First-principles data

r2SCAN meta-GGA run on Ti3Mo2Zn in P4/mmm finished: unit-cell edge length a = 3.207 Å, lattice parameter c = 9.180 Å, volumetric mass density = 7.049 g/cm3, mean nearest-neighbor separation = 2.699 Å, minimum interatomic distance = 2.662 Å
DFT (PBEsol) run on GaAu₂Ti in P4/mmm, #123 finished: unit-cell edge length a = 3.046 Å, lattice parameter c = 7.127 Å
DFT (PBEsol) run on UAsS in P4/nmm, #129 finished: unit-cell edge length a = 3.801 Å, lattice parameter c = 7.925 Å, volumetric mass density = 10.01 g/cm3, mean nearest-neighbor separation = 2.723 Å, minimum interatomic distance = 2.688 Å; vs expt.: a = 3.884, c = 8.176 Å (X-ray powder diffraction), density 9.326 g/cm³ (PbFCl type, X-ray diffraction)
r2SCAN meta-GGA run on Zn₄Ca₅Ge in P4/mmm, #123 finished: unit-cell edge length a = 3.622 Å, lattice parameter c = 18.39 Å, volumetric mass density = 3.680 g/cm3, mean nearest-neighbor separation = 3.139 Å, minimum interatomic distance = 3.135 Å